First-principles data

Within r²SCAN+rVV10, La6Ge2I3Br4 (space group C2/m) is found to have a cell volume per atom of 35.7 Å³/atom.

ordered TiW0.5Mo1.5Re2 (space group No. 166) was studied in r²SCAN, where its cell volume per atom equals 15.2 Å³/atom.

Measurements on Li2CaSiO4 (I-42m) find a volume of 10.33 Å³/atom (diffraction). Within r²SCAN, Li2CaSiO4 (space group Pmc21) is found to have a cell volume per atom of 10.5 Å³/atom.

Within HSE, SrCaCdBiAs (space group No. 36) is found to have a cell volume per atom of 30.7 Å³/atom.

LuBeF5 (space group No. 15) was studied in r²SCAN, where its cell volume per atom equals 14.7 Å³/atom.

Pa3HfCo4Sn4 (space group P-43m) was studied in r²SCAN, where its cell volume per atom equals 20.6 Å³/atom.

When AgTaO3 (R3c) is measured, the volume is 12.10 Å³/atom (diffraction). silver tantalate (AgTaO3) (space group No. 15) was studied in r²SCAN, where its cell volume per atom equals 14.5 Å³/atom.

Within GGA-PBEsol, Li4Ni5Al9 (space group No. 164) is found to have a cell volume per atom of 12.3 Å³/atom.